DFT results

Measurements on AsCu3S4 (Pmn21) find a volume of 18.37 Å³/atom (diffraction). When AsCu3S4 (P-43m) is calculated with PET-MAD-S 1.6 (machine-learned potential), the cell volume per atom is 18 Å³/atom.
When AlIn3N5Sc (Imm2) is calculated with HSE12s, the cell volume per atom is 14 Å³/atom.
When Hf2Zr2SeS3Te4 (Cm) is calculated with rev-vdW-DF2, the cell volume per atom is 26 Å³/atom.
When Sc2ZrNiCu2Ga3 (Amm2) is calculated with DFT (PBEsol), the cell volume per atom is 16 Å³/atom.